DFT results

formula, space group, case, theory, remark, result, expt.
CIn2O, No. 166, -, r²SCAN, -, formation energy -0.19 eV/atom, -
In2GaP2As, I-4m2, +3% biaxial strain in the (001) plane, LDA, -, volume 24.8 Å³/atom, -
HfN2Sn3Zr4, No. 69, -, r²SCAN, -, density 7.912 g/cm³; mean distance to the nearest neighbour 2.424 Å; lattice constant a 8.675 Å; lattice constant b 8.894 Å; lattice constant c 10.09 Å; mean distance from the Sn site to its 2 nearest neighbours 2.470 Å, -
FePd5V2, No. 139, lattice parameters set to Co2FePd5 values, PBEsol+SOC, -, net magnetic moment 0.47 μB/atom, -
C3Nb5Ti, No. 157, -, GGA-PBEsol, -, formation energy -0.58 eV/atom, -
Br2CaCl2Sr, No. 2, -, BLYP, doubtful: it includes the strain energy of another functional's geometry, formation energy -2.38 eV/atom, -
SrRuTeO6, P312, at 10 GPa, MACE-MPA-0 (machine-learned potential), -, volume 13.4 Å³/atom, -
CrNaS4Ti, No. 8, at 5 gigapascals, HSE, -, longest distance from Cr to its first shell of neighbours 2.404 Å; change in volume -9.357 %, -
RbSeTl, No. 160, lattice parameters set to RbTlS values, HSE12s+SOC, -, theoretical band gap 1.72 eV, -
beta-O7Si2Y2, -, "biaxial ε∥ = +0.75%, (100) plane", r²SCAN, without LO-TO splitting, highest zone-center phonon frequency 1085 cm-1, -
GeLiNiSc, No. 216, -, mBEEF, -, volume 13.6 Å³/atom, -
Cu3Se2, No. 155, -, MACE-MPA-0 (machine-learned potential), -, bulk modulus 56 GPa, -
SnSi2Ge2, Cm, at 0.5 GPa, PET-OMAD-S (machine-learned potential), without LO-TO splitting, highest zone-center phonon frequency 391 cm-1, -
fluorite CaF2, -, -, PET-MAD-S 1.6 (machine-learned potential), -, mean lattice thermal conductivity at 300 K 8.658 W/(m K); mean lattice thermal conductivity at 300 K with a single isotope of each element 8.697 W/(m K), thermal conductivity 10 W/(m K) (295 K)
BaLa2Ru, No. 160, -, GGA-PBEsol, doubtful, mean Fermi velocity 2.538 10⁵ m/s, -
TiSnTaSe6, P3m1, -, rVV10, -, density of states within about 0.2 eV of the Fermi level 0.385 states/eV per atom; shear modulus (Hill average) 21.35 GPa; Young's modulus (Hill average) 54.05 GPa; elastic constant C11 109.2 GPa; elastic constant C12 28.87 GPa; elastic constant C13 15.38 GPa, -
GeMnZn, No. 139, -, HSE, -, theoretical band gap 0.00 eV, -
GeTe2, Pbcn, -, LDA, -, formation energy 0.05 eV/atom, -
AgGaSTe, No. 24, -, PET-OMAD-S+D3(BJ) (machine-learned potential), -, volume 24.0 Å³/atom, -
AlPd2, No. 12, -, GGA-PBEsol, without LO-TO splitting, highest zone-center phonon frequency 392 cm-1, -
Sc2Te, No. 139, "biaxial ε∥ = -3%, (001) plane", LDA, -, "density of states within about 0.2 eV of the Fermi level 0.795 states/eV per atom; energy relative to the unstrained cell 18.83 meV/atom; mean in-plane stress, positive in tension -5.186 GPa", -
Li2MgN2Zn, No. 160, shear strain of +4.5% between the [11-20] and [1-100] directions, DSH, -, theoretical band gap 3.07 eV, -
MnPt5, Cmmm, -, r²SCAN+rVV10, -, density of states within about 0.2 eV of the Fermi level 0.796 states/eV per atom; spin polarisation near the Fermi level 20.49 %; largest spin moment on one atom 4.138 μB, -
Mg7Sn, No. 187, -, SCAN, -, theoretical band gap 0.00 eV, -
delafossite AgInO2, -, "uniaxial strain ∥ [11-20]: +2%, transverse dimensions constant", SOGGA, without LO-TO splitting, highest zone-center phonon frequency 590 cm-1, "unstrained AgInO2 (3-layer polytype, R-3m): highest zone-centre phonon 614 cm⁻¹ (powder, Raman)"
MoSi4Ti, No. 12, -, vdW-DF-C09, -, density of states within about 0.2 eV of the Fermi level 0.329 states/eV per atom, -
BaSrCu4O6, C2/m, -, MACE-MPA-0 (machine-learned potential), -, volume 14.7 Å³/atom, -
monoclinic WO3, P21/c, +1% uniaxial strain along [010], r²SCAN, doubtful: the cell isn't fully relaxed, "energy relative to the unstrained cell -1.059 meV/atom; uniaxial stress, positive in tension -0.556 GPa", -
In3AlNAs3, Pmm2, at 2 GPa, PBEsol+D3(BJ), -, density of states within about 0.2 eV of the Fermi level 0.039 states/eV per atom, -
AlLuOY2, No. 123, at 15 gigapascals, r²SCAN, -, lattice constant a 4.531 Å; lattice constant c 4.388 Å; density 7.296 g/cm³; mean distance to the nearest neighbour 2.414 Å, -
Ta7Ti, No. 123, -, HSE, -, theoretical band gap 0.00 eV, -
Be6OS5, No. 157, "biaxial ε∥ = +0.8%, (0001) plane", mBEEF, -, "energy relative to the unstrained cell 1.272 meV/atom; mean in-plane stress, positive in tension 2.117 GPa", -